| Formula | Symmetry | Case | Functional | Remark | Computed band gap [eV] | experiment |
|---|---|---|---|---|---|---|
| rock-salt NaF | Fm-3m | at 8 GPa | PBEsol | - | 6.79 | NaF (Fm-3m) at ambient pressure: band gap 11.5 eV (approximate) |
| MgS | P63mc, #186 | +1.2% (0001) biaxial strain | PBE+D3 | - | 3.30 | - |
| HgBe3S2Se2 | Pmm2, #25 | +1% (010) biaxial strain | HSE06@PBE | - | 2.35 | - |
| 2H-SnS2 | P-3m1 | +1% uniaxial strain along [1-100] | PBEsol+D3 | - | 1.02 | unstrained SnS2 (hexagonal, P-3m1): band gap 2.3 eV |
| SrPbTiSnO6 | Pmm2, #25 | - | HSE06 | - | 4.14 | - |
| BaCaSn2O6 | P4/mmm, #123 | - | PBE | - | 0.36 | - |
| WMo7N8 | P3m1, #156 | +1% equibiaxial strain in (0001), other strain components zero | LDA | - | 0.00 | - |
| Si2SSe3 | C2, #5 | - | HSE06+D3(BJ) | - | 3.32 | - |
| B2 CsI | - | - | GW (G₀W₀@LDA) | - | 5.57 | band gap 6.2 eV |
| Nb3Cu | Pm-3m, #221 | - | r2SCAN | - | 0.00 | - |
| NbWMo2Se8 | Pmm2, #25 | +3% (010) biaxial strain | PBE+D3(BJ) | - | 0.00 | - |
| Pt2SeTe | - | ultrathin sheet | HSE06 | - | 0.00 | - |
| hcp Zn | P63/mmc, #194 | - | revTPSS | doubtful: it relaxed to a cell whose proportions differ from the given one's by over 8% | 0.00 | band gap 0 eV (a metal, no gap) |
| NbRu2IrO8 | Imm2, #44 | at 5 gigapascals | r2SCAN | - | 0.00 | - |
| cubic BaTiO3 | - | uniaxial [001] strain of +3% | GW (G₀W₀@PBEsol) | - | 3.06 | unstrained BaTiO3 (Pm-3m): band gap 3.41 eV (thermal gap from high-temperature equilibrium conductivity (above 600 C), conductivity minimum vs PO2) |
| WMoSi4 | Cmmm | - | WC | - | 0.00 | - |
| MoCo9 | P-6m2, #187 | +1.6% (0001) biaxial strain | PBEsol | - | 0.00 | - |
| β-quartz GeO2 | P6222 | - | HSE06 | - | 5.24 | GeO2 (amorphous): optical gap 5.6 eV (absorption edge, fused glass) |
| Li3CuB4C4 | P2/m, #10 | - | AM05 | - | 0.24 | - |
| HfNbO4 | P-4m2 | +2.4% uniaxial strain along [001] | PBEsol | - | 0.00 | - |
| galena (PbS) | Fm-3m, #225 | uniaxial [001] strain of +0.8% | GW (G₀W₀@PBEsol) | - | 0.77 | unstrained PbS (NaCl type, Fm-3m): band gap 0.42 eV |
| TaVS5 | Pm, #6 | at 3 gigapascals | r2SCAN | - | 0.00 | - |
| Ga4Al2P5Sb | Cm, #8 | +1.6% (010) biaxial strain | HSE06@PBE | - | 1.09 | - |
| In4GaAlN6 | P3m1, #156 | uniaxial [11-20] strain of -1% | HSE06@PBE | - | 1.32 | - |
| WV3Se4Te4 | P3m1, #156 | - | HSE06 | - | 0.00 | - |
| SnGeSi2O8 | Pmmm, #47 | - | PBE0@PBE | - | 4.80 | - |
| Co5PdNi | Cm | +2% biaxial strain in the (001) plane, other dimensions held | PBE | - | 0.00 | - |
| orthorhombic Ta3N5 | - | +1.6% equibiaxial strain in (001), other strain components zero | PBE | - | 1.25 | - |
| AgTlGe2O6 | R-3, #148 | - | HSE06 | - | 2.03 | - |
| Zr3N2 | R-3c, #167 | -1% (10-10) biaxial strain | PBE | - | 0.00 | - |
| Sr2Mn2O5 | P4/mmm, #123 | magnetic ordering: ferromagnetic | LDA | - | 0.00 | - |
| W3MoSe8 | Pmm2 | +4.5% biaxial strain in the (010) plane | GLLB-SC | - | 0.77 | - |